compound & space group & system & method & remark & result & expt. \\
\hline
Sc3GaAlN5 & I4mm & +1.5% biaxial strain in the (001) plane, other dimensions held & GGA-PBEsol & - & E(ε) − E(0) 6.774 meV per atom; ⟨σ∥⟩ (tension positive) 6.944 GPa & - \\
Hf3Si3N8 & R-3m, no. 166 & - & GGA-PBEsol & - & calculated band-gap energy 1.30 eV & - \\
ScHO2 & R-3m, no. 166 & - & MACE-MPA-0+D3(BJ) (machine-learned potential) & - & E_f -2.79 eV per atom & ScHO2 (orthorhombic): formation enthalpy -1093.3 kJ/mol (298 K) \\
CrF2 & P21/c & +0.75% uniaxial strain along [100] & GGA-PBEsol & - & V/N 13.0 Å^3/atom & unstrained CrF2 (P21/c): volume 12.96 Å³/atom (diffraction) \\
Ag2HfWS6 & R3, no. 146 & - & GGA-PBE & - & lattice constant a 6.447 Å; unit cell dimension c 17.13 Å; density ρ 6.223 g/cm³; mean nearest-neighbour (NN) spacing 2.391 Å & - \\
Ta2MoIn & Fm-3m, no. 225 & - & r²SCAN & - & DOS at the Fermi level 1.468 states/eV per atom; ⟨vF⟩ 2.331 10⁵ m/s & - \\
cubic SrHfO3 & Pm-3m, no. 221 & - & r²SCAN & - & E_f -3.72 eV per atom & SrHfO3 (Pnma): formation enthalpy -426.26 kcal/mol (298 K) \\
hcp Ir & P63/mmc & +2% biaxial strain in the (0001) plane & PET-MAD-S 1.6 (machine-learned potential) & without LO-TO splitting & maximum zone-center phonon frequency (no LO-TO splitting) 205 cm^-1 & - \\
Li4GeO4 & P-1 & -2% biaxial strain in the (001) plane & GGA-PBEsol & - & E(ε) − E(0) 4.435 meV per atom; ⟨σ∥⟩ (tension positive) -3.284 GPa & - \\
BaAg2SnS4 & I222, no. 23 & (001) biaxial strain, ε = +0.5% & GGA-PBEsol & - & V/N 24.3 Å^3/atom & unstrained BaAg2SnS4 (I222): volume 24.78 Å³/atom (diffraction) \\
Ag2CoGaF7 weberite & - & - & PBE+U & - & lattice constant a 7.408 Å; cell length b 10.46 Å; unit cell dimension c 7.906 Å & a = 7.313, b = 10.35, c = 7.678 Å (powder, on the paper's own axes) \\
rutile HfO2 & - & - & GLLB-SC & - & harmonic mean of the directional hole effective masses 2.372 mₑ & - \\
SrLa2NiO5 & I4/mcm, no. 140 & - & PBE+U & - & E_f -3.01 eV per atom & - \\
BiFeO3 & R3c, no. 161 & ↑↓↑↓ spin stacking of (0001) planes & GGA-PBEsol & - & density ρ 8.575 g/cm³; mean nearest-neighbour (NN) spacing 2.011 Å & BiFeO3 (R3c): density 8.37 g/cm³ \\
Nb3Ni3SnGeSi2 & Pm, no. 6 & - & PET-OMat-S (machine-learned potential) & - & compression modulus 149 GPa & - \\
V3Nb3Si2 & R32, no. 155 & lattice fixed to that of Ta3Nb3Si2 & GGA-PBEsol & - & density of states within about 0.2 eV of the Fermi energy 1.520 states/eV per atom & - \\